Formula & Symmetry & System & Functional & Remark & Result & lab value \\
\hline
rhombohedral NaAsTe2 & R-3m & temperature: 600, carriers: holes, doping: 19 & AMSET in r²SCAN with spin-orbit coupling & - & Seebeck coefficient with 10¹⁹ holes per cm³ at 600 K by AMSET 542 μV/K & - \\
Sr4Ga5Al3O16 & P1 & - & r2SCAN & - & electron effective mass 0.41 electron masses & - \\
GeO2 & I-42d & - & HSE06 & - & calculated least direct gap 6.05 eV & GeO2 (rutile, P42/mnm): band gap 4.68 eV (10 K, optical absorption) \\
Sc2PbC & P63/mmc & - & r²SCAN, from the optical spectrum & - & plasma energy of the free electrons 4.59 eV & - \\
HfGeO4 & I41/amd & - & HSE06 & - & calculated band gap 6.30 eV & - \\
tetragonal LiSn & P4/mmm & - & PBEsol with the coupling to phonons & - & Sommerfeld coefficient γ 2.42 mJ/(mol K²) & - \\
hexagonal HfTiSn & P6_3/mmc & - & r2SCAN & - & density 9.50 g/cm³; energy above competing phases 156 meV/atom; cohesive energy 5.05 eV/atom; states at Fermi level 0.19 per eV per atom & - \\
rhombohedral silver chromium diselenide (AgCrSe2) & R3m & - & r²SCAN+rVV10 & - & hole mass in the heaviest direction 1.15 mₑ; holes' distance to the next band at their edge 0.00 eV; electrons' least distance to the next band, among the states near their edge 0.75 eV; holes' least distance to the next band, among the states near their edge 0.00 eV & - \\
CsTlO2 & R-3m & - & r2SCAN & - & static dielectric constant 5.2 & - \\
trigonal TaSeS & P3m1 & - & r2SCAN & - & share of sunlight that a flat surface absorbs 53 %; plasmonic quality −ε1/ε2 at 633 nm 0.36; reflectance at 633 nm 51 %; transmittance of daylight through a film 10 nm thick 65 % & - \\
tetragonal SrCd4 & I4/mmm & - & r2SCAN & - & density 6.67 g/cm³; energy above competing phases 15 meV/atom; cohesive energy 1.49 eV/atom; states at Fermi level 0.55 per eV per atom & - \\
rhombohedral Sr3W2O9 & R-3c & - & r²SCAN, of the electrons alone, at long wavelengths & - & refractive index 1.959; birefringence 0.004 & - \\
orthorhombic Na3AlP2 & Ibam & - & r2SCAN & - & calculated Kane energy of the transition across the least direct gap 2.12 eV & - \\
orthorhombic ScSiH & Cmcm & - & r2SCAN & - & volume 12.5 Å³ per atom & - \\
hexagonal CaIn2P2 & P6_3/mmc & gap: HSE06, wavelength: 589, thickness: 500 & r²SCAN with independent particles and HSE06's gap, at long wavelengths & - & long-wave refractive index by independent particles 3.17; long-wave birefringence by independent particles 0.184 & - \\
hexagonal GST124 & R-3m & - & r²SCAN+D4 with independent particles and r²SCAN+D4's gap, where absorption reaches 1 per μm & by direct transitions alone, 0.12 eV above the indirect gap & photon energy at which absorption reaches 1 per μm 0.50 eV & - \\